Simulation summary

We ran GGA-PBEsol on Pd2AgB (R3m) and found that its resistivity times mean free path, ρλ (mean over directions) is 12.69 10⁻¹⁶ Ω m², its resistivity times mean free path, ρλ (in the basal plane) is 13.61 10⁻¹⁶ Ω m², its resistivity times mean free path, ρλ (along c) is 11.19 10⁻¹⁶ Ω m², its Poisson's ratio (Hill average) is 0.394, its longitudinal speed of sound in a polycrystal is 4.330 km/s and its transverse speed of sound in a polycrystal is 1.815 km/s.
When TiHfCN (Pmm2, #25) (keeping the TiNbCN lattice) is calculated with TM, the density of states within about 0.2 eV of the Fermi level is 0.662 states/eV per atom and the mean Fermi velocity is 2.701 10⁵ m/s.
When Tl2PbBr2I2 (C2/m, #12) is calculated with PET-MAD-S 1.6 (machine-learned potential), the bulk modulus is 15 GPa.
When Mg2Cd3S2Se3 (R3m, #160) is calculated with rVV10, the mean electron mass is 0.12 m_e.
When MgZn3Se2Te2 (P3m1, #156) (at 8 GPa) is calculated with r2SCANh+SOC, the computed band gap is 1.8 eV.
We ran SOGGA on Co8Sn (I4/mmm) and found that its volume is 11 Å³/atom.
We ran TM on SnGe2SiO8 (Cmmm, #65) (remark: doubtful: it includes the strain energy of another functional's geometry) and found that its energy of formation is -2.0 eV/atom.
We ran OFR2 on Fe2AlSi (P4/mmm, #123) and found that its volume is 11 Å³/atom.
When MgSnSeO6 (P312) is calculated with SevenNet-l3i5 (machine-learned potential) (remark: without LO-TO splitting), the top optical phonon is 640 cm-1.
When Ti2Ta (Cmcm) is calculated with HSEsol+SOC, the volume is 17 Å³/atom.
When ordered WSi0.5Ge1.5 (Amm2, #38) is calculated with PET-MAD-S 1.6 (machine-learned potential) (remark: without LO-TO splitting), the top optical phonon is 338 cm-1.
We ran rVV10 on 1T-NbTe2 (P-3m1, #164) (at 1 GPa) (remark: without LO-TO splitting) and found that its top optical phonon is 246 cm-1. In the lab, NbTe2 (monoclinic distorted 1T, C2/m) at ambient pressure shows a highest zone-centre phonon of 254.1 cm⁻¹ (Raman spectroscopy).